Calculated properties

r2SCAN run on calcite-type AlBO3 (R-3c) finished: mass density = 3.61 g/cm^3, formation energy ΔEcp relative to the most competing phases = 2 meV per atom, cohesive energy (E_coh) = 6.60 eV atom⁻¹
r²SCAN+U run on Ni₃Co₂O₆ (C2/m) finished: cell volume per atom = 9.3 A^3/atom
r2SCAN run on Sr₃Ir₅Te₁₃ (C2/m) finished: total magnetic moment per atom = 0.00 μB/atom
a search for hops corrected in HSE06 (with a learned potential, which alone relaxed some or all structures) run on sodium niobate (R3c), ion: O, by: vacancy, directions: 3 (remark: here with no correction for the supercell's size) finished: Em(V_O) for 3D percolation (HSE06) = 0.33 eV
r²SCANh run on Ag₃CuIn₂(SO₄)₆ (P1̄) finished: cell volume per atom = 13.0 A^3/atom
HSE06, as a correction to r²SCAN+rVV10 run on lead selenide (Cmcm), (010) facet (remark: the crystal distorts in a learned potential) finished: HSE06 ionisation potential (IP) = 4.61 eV, EA (HSE06) = 3.42 eV; vs expt.: PbSe (Fm-3m): electron affinity = 4.2 eV
r2SCAN run on Pb₃CuRu₄O₁₄ (R3̄m) finished: compression modulus = 155 GPa
rVV10 run on TaWSe₄ (P3̄m1) finished: total magnetic moment per atom = 0.00 μB/atom
r²SCAN+rVV10 run on ZrNiGe (Pnma) finished: total magnetic moment per atom = 0.00 μB/atom
r2SCAN run on Li₈ThO₆ (R3̄) finished: calculated energy gap = 5.12 eV
HSE06 run on MgZn₃Te₄ (I4̄2m) finished: calculated min. direct gap = 2.45 eV, calculated electronic band gap Eg with SOC included = 2.15 eV; vs expt.: MgZn3Te4 (alloy, F-43m): band gap = 2.4 eV (UV-vis-NIR transmittance)
r2SCAN run on Ti₂FeCo₃Ga₂ (Pn3̄m), (111) facet finished: γ_surf = 2.54 J/m²
PBEsol run on AcNiC₂ (Amm2), (113) facet, spin-unpolarized finished: γ_surf = 1.25 J/m²
HSE06 run on Na₂InGaTe₄ (I4̄2m) finished: calculated min. direct gap = 1.25 eV, calculated electronic band gap Eg with SOC included = 0.99 eV
r²SCAN+rVV10 run on LiUO3Cl (Imma) finished: E_form = -2.82 eV atom⁻¹
the study of doping limits (r²SCAN, against HSE06's band edges) run on orthorhombic lithium gallium selenide finished: p-type Fermi-level pinning energy above the valence-band maximum = 0.39 eV, E_CBM − E_pin for n-type doping = 0.53 eV